Calculated properties

crystal; symmetry; system; measured; functional; remark; result
6H-SiC; P63mc; (11-20)-plane biaxial strain: +2%; -; SevenNet-0 (machine-learned potential); -; "energy relative to the unstrained cell 10.90 meV/atom; mean in-plane stress, positive in tension 8.205 GPa"
MgZnGeSe3S; P1; -; -; HSE06; -; calculated band gap 2.62 eV
BaZn2SiSn; I4mm; -; -; r2SCAN; -; volume 23.1 Å³/atom
Pb2HgSnSe4; P2/m; -; -; PBEsol; -; elastic Debye temperature 168.4 K
Cu3GaS4; I-42m; -; -; MS-B86bl; -; energy of formation -0.28 eV/atom
LaB2C2; P4/mbm; -; -; r2SCAN; -; density of states within about 0.2 eV of the Fermi level 0.185 states/eV per atom
FrPtH2; Cmcm; -; -; HSE06; doubtful: the k-mesh, or the interpolation on it, may be too coarse; density of states within about 0.2 eV of the Fermi level 0.154 states/eV per atom
PdAl2; Fm-3m; (001)-plane biaxial strain: +3.6%; -; HSE06; -; lowest optical phonon at the zone centre (negative if imaginary) 217.6 cm⁻¹
Fe5SiAs; P4/mmm; -; -; PBEsol; -; net moment 1.27 μB/atom
Cs2MoBr5; P4/mmm; -; -; HISS; not the ground state; volume 40.1 Å³/atom
InTaO4; Cmmm; under +1.5% shear between [010] and [100]; -; r2SCAN; -; calculated smallest direct gap 3.052 eV
InYTe2; Cm; -; -; PBEsol; -; volume 32.4 Å³/atom
Mg2GeO4; Cmc21; under 5 GPa; Mg2GeO4 (Fd-3m) at ambient pressure: refractive index 1.769 (powder, at 589 nm, grain immersion in white light); N12; -; "mean electronic relative permittivity 3.425; long-wavelength refractive index (mean over directions) 1.851"
Zr4Zn3AgIn4; Imm2; -; -; r2SCAN; -; volume 19.8 Å³/atom
MgCd2ZnTe4; R3m; -; -; HSE03; -; calculated smallest direct gap 1.563 eV
YAu2Zn3; P6/mmm; -; -; BLYP; -; density of states within about 0.2 eV of the Fermi level 0.457 states/eV per atom
Cd2Mg2STe2Se; Amm2; -; -; PBEsol; -; mean electron mass 0.14 m_e
TaNi6Tl; P4/mmm; -; -; r2SCAN; -; density of states within about 0.2 eV of the Fermi level 0.197 states/eV per atom
AlIn3AsSb3; Pmm2; -; -; PBEsol; without LO-TO splitting; top optical phonon 308 cm-1
Ag2HgGeTe4; I-4; -; -; SG4; without LO-TO splitting; top optical phonon 209 cm-1
Li2CdSiSe3Te; Cm; -; -; HSE06; without LO-TO splitting; top optical phonon 436 cm-1
MgPt2Ga; P4/mmm; -; -; BLYP; doubtful: it includes the strain energy of another functional's geometry; energy of formation -0.71 eV/atom
PtAg3; Pm-3m; uniaxial [001] strain of -1%; -; r2SCAN; -; calculated band gap 0.00 eV
CdAl2S4; P-42m; -; -; PBEsol; -; energy of formation -0.96 eV/atom